r2SCAN run on V4Pd2C3 [R-3m] finished: V/N = 10.9 Å³ per atom
r2SCAN run on nickel iridium germanide NiIrGe2 [No. 11] finished: V/N = 14.6 Å³ per atom
HSE06 run on Na2Ba3Sr3Ca2B6N12 [No. 166] finished: V/N = 15.6 Å³ per atom
rev-vdW-DF2 run on NbSeS [No. 150] finished: V/N = 21.3 Å³ per atom
r2SCAN run on cubic K2Sn2O3 finished: V/N = 20.9 Å³ per atom; vs experiment: K2Sn2O3 (R-3m): volume = 21.28 Å³/atom (diffraction)
r2SCAN run on rhodium titanium vanadium sulfide RhTi3V4S14 [No. 143] finished: V/N = 17.9 Å³ per atom
r2SCAN run on VReSi4 [Cmmm] finished: V/N = 12.7 Å³ per atom
r2SCAN run on LiMgSn2Ta3WO16 [No. 35] finished: V/N = 11.5 Å³ per atom
r2SCAN run on manganese platinum boride Mn4Pt12B [No. 229] finished: V/N = 14.7 Å³ per atom
r2SCAN run on Nb2MnCo5B2 [P4/mbm] finished: V/N = 11.0 Å³ per atom
r2SCAN run on Hf4As8O27 [No. 1] finished: V/N = 18.0 Å³ per atom
r2SCAN run on niobium tungsten oxide Nb38WO40 [No. 75] finished: V/N = 12.4 Å³ per atom
r2SCAN run on cubic perovskite cesium trifluorostannate finished: V/N = 21.2 Å³ per atom; vs experiment: CsSnF3 (P21/c): volume = 22.72 Å³/atom (296 K, diffraction)
r2SCAN run on gamma-brass Pd2Zn11 finished: V/N = 14.1 Å³ per atom
HSE06 run on copper tantalum tungsten oxide CuTaWO6 [No. 113] finished: V/N = 12.0 Å³ per atom
r2SCAN run on NaTi6Ta4V3NS25 [P3] finished: V/N = 22.4 Å³ per atom
HSE06 run on LaAgAlTaO6 [F-43m] finished: V/N = 11.6 Å³ per atom
r2SCAN run on MnGaO3 [P-1] finished: V/N = 10.9 Å³ per atom
r2SCAN+rVV10 run on osmium iridium gallium silicide Os3IrGaSi3 [No. 146] finished: V/N = 13.6 Å³ per atom
r2SCAN run on scandium cobalt boride ScCo3B2 [No. 191], no spin finished: V/N = 10.0 Å³ per atom; vs experiment: ScCo3B2 (P6/mmm): volume = 10.23 Å³/atom (diffraction)
r2SCAN run on Y3Ga4IrO12 [Ia-3] finished: V/N = 11.8 Å³ per atom
PBEsol run on La11AgAl6B60 [P4/mmm] finished: V/N = 11.0 Å³ per atom
r2SCAN run on lanthanum aluminum silicide LaAlSi [No. 109] finished: V/N = 22.9 Å³ per atom
r2SCAN+rVV10 run on CsCu2VS4 [P2221] finished: V/N = 25.9 Å³ per atom
PBEsol run on LaCuSb2 [P4/nmm] finished: V/N = 24.0 Å³ per atom
r2SCAN+rVV10 run on Nb2CSe2 [No. 186] finished: V/N = 17.2 Å³ per atom
r2SCAN+U run on Al3VO6 [C2/c] finished: V/N = 9.9 Å³ per atom
r2SCAN run on barium tin oxide Ba3SnO5 [No. 140] finished: V/N = 18.5 Å³ per atom
HSE06 run on scandium indium oxide Sc3InO6 [No. 148] finished: V/N = 12.2 Å³ per atom
r2SCAN run on Tm6Ni16Zn7 intermetallic [No. 225] finished: V/N = 14.2 Å³ per atom
r2SCAN run on scandium hafnium nitride Sc2Hf5N8 [No. 139] finished: V/N = 12.1 Å³ per atom
r2SCAN+U+rVV10 run on CuS4O13 [P21/c] finished: V/N = 13.0 Å³ per atom